First-principles data

Within LDA, GeGaSbS4 (R3m) is found to have a calculated band gap Eg of 0.00 eV.
MoWS2Se2 (P-6m2) was studied in r²SCAN+rVV10, where its calculated band gap Eg equals 0.92 eV. In the lab, MoWS2Se2 (alloy, P63/mmc) shows an optical gap of 1.74 eV (nanostructure, UV-Vis absorbance).
GaN (gallium nitride) was studied in PBE0@PBE, where its calculated band gap Eg equals 3.84 eV. In the lab, it shows a band gap of 3.4 eV (wurtzite, at Γ).
Ba3MgNb2O9 (P-3m1) (-2.4% uniaxial strain along [0001]) was studied in PBE0@PBE, where its calculated band gap Eg equals 5.27 eV.